Simulation summary

1. IrCoNi2Al4 (I4mm): HSE12s N(E) within ~0.4 eV of E_F 0.267 states/eV per atom
2. Rb2NbSeCl5 (I4mm), niobium-site tungsten, substituted fraction x = 1/4: MACE-MPA-0 (machine-learned potential) substitutional energy 2.20 eV
3. Mg3AuZn2 (P4/mmm), (110) surface, 4.7 Å film: GGA-PBEsol (remark: doubtful: the cells may differ in a second way, such as a distortion that only some of them made, so their differences needn't come from the stated change) surface energy 0.84 J m-2
4. BaNi2Ge (P6_3/mmc), germanium-site tin, substituted fraction x = 1/8: HSE N(E) within ~0.4 eV of E_F 0.516 states/eV per atom
5. (11-20) HfTaVC2 surface (R3m), thickness t = 4.7 Å: MACE-MPA-0 (machine-learned potential) surface energy 2.44 J m-2
6. Pt2S3 (C2/m), Se substituting for S (site 3 of 3), 1 in 18: GAM (remark: doubtful: it includes the strain energy of another functional's geometry) substitutional energy 0.02 eV
7. CdZn2S3 (Imm2), (100) surface, 9.7 Å film: vdW-DF3-opt2 CBM depth below vacuum 4.31 eV
8. ZrRuAl (P31m): HSE N(E) within ~0.4 eV of E_F 0.556 states/eV per atom
9. Cd2HgTe3, (100) thin film, ~14 Å thick ({11-20} of the parent hexagonal lattice), outermost Te replaced by Se: HSE computed direct band gap 1.642 eV
10. InAlO3 (R3c), (11-20) surface, 10.3 Å film: GGA-PBEsol computed bandgap energy 1.86 eV
11. Mg4La2PtCu (Amm2): GGA-PBEsol (remark: without LO-TO splitting) highest optical phonon frequency at Γ 254 cm^-1
12. NiZnAs (F-43m), zinc-site indium, substituted fraction x = 1/8: r²SCAN N(E) within ~0.4 eV of E_F 0.396 states/eV per atom
13. (10-10) YAgSn surface (P6_3mc), thickness t = 4.0 Å: HSE N(E) within ~0.2 eV of E_F 0.376 states/eV per atom
14. Pt2Au2Cu3 (P-1), neutral antisite platinum on the copper sublattice (next to 4 Au, 6 Cu and 2 Pt), 28-atom cell, μ_i = μ_i(pure element): PET-OMAD-S (machine-learned potential) formation enthalpy 0.16 eV
15. LaBiO4 (I4_1/a): mBEEF (remark: doubtful: it includes the strain energy of another functional's geometry) formation energy -2.21 eV per atom
16. PdCuAl2 (Fm-3m), (110) surface, 6.4 Å film: r2SCAN+SOC (remark: doubtful) work function φ 4.77 eV
17. InAlPAs (P-4m2), phosphorus-site silicon, substituted fraction x = 1/8: PBEsol+D3(BJ) computed largest E_g near the Fermi energy 0.851 eV, computed HOMO-LUMO gap 0.000 eV
18. (11-20) Ti2WMoC4 surface (R3m), thickness t = 4.6 Å: r²SCAN N(E) within ~0.2 eV of E_F 0.443 states/eV per atom
19. Al5P4Sb (Cm), neutral aluminum vacancy (site 3 of 5), calculated in a cell of 50 atoms: r²SCAN computed largest E_g near the Fermi energy 0.586 eV, computed HOMO-LUMO gap 0.586 eV
20. ScRh2Ni (P4/mmm), nickel-site platinum, substituted fraction x = 1/8: SevenNet-l3i5 (machine-learned potential) substitutional energy -0.75 eV
21. (11-20) Ga2Al2NP3 surface (R3m), thickness t = 7.3 Å: LDA (remark: doubtful: it includes the strain energy of another functional's geometry) surface energy 0.71 J m-2
22. BaNiCu2 (R3m), (11-20) surface, 10.4 Å film: HSE work function φ 2.56 eV
23. (11-20) SrRhAs surface (P6_3/mmc), thickness t = 4.2 Å: PET-OMat-S (machine-learned potential) surface energy 0.81 J m-2
24. AuGeP2 (I-42d), (110) surface, 5.9 Å film: r²SCAN work function φ 5.18 eV
25. MgCdZn2Se3S (Cm): MACE-MPA-0 (machine-learned potential) isotropic aggregate V_S 2.066 km/s, θ_D from elastic constants 235.3 K
26. La4SnSe3 (I4/mmm), (100) surface, 9.2 Å film: HISS computed bandgap energy 0.00 eV
27. PdTi2Ge2 (P4/mbm): r2SCAN+rVV10 formation energy -0.64 eV per atom
28. Rb2Sb2Al2O7 (P-3m1), (10-10) surface, 14.8 Å film: r²SCAN mean NN distance 1.963 angstrom, film thickness (nucleus to nucleus) 13.59 angstrom, shortest interatomic distance 1.685 angstrom
29. CoAgAl2 (I-4m2): GGA-PBEsol a-axis lattice constant 3.655 angstrom, unit-cell edge length c 8.143 angstrom
30. Tl2HfSe3 (P2_1/m): HISS+SOC computed bandgap energy 0.92 eV
31. dicobalt boride (I4/mcm): GGA-PBEsol N(E) within ~0.4 eV of E_F 1.061 states/eV per atom, spin polarization P close to the Fermi level -47.30 %, maximum spin magnetic moment on a single atom 0.950 μB [observed: ordered moment 0.81 μB (single crystal, for Co, magnetometry)]
32. α-silver gallate (R-3m), gallium-site molybdenum, substituted fraction x = 1/7: GGA-PBEsol computed largest E_g near the Fermi energy 0.831 eV, computed HOMO-LUMO gap 0.000 eV [observed: undoped AgGaO2 (R-3m): optical gap 2.38 eV (optical onset)]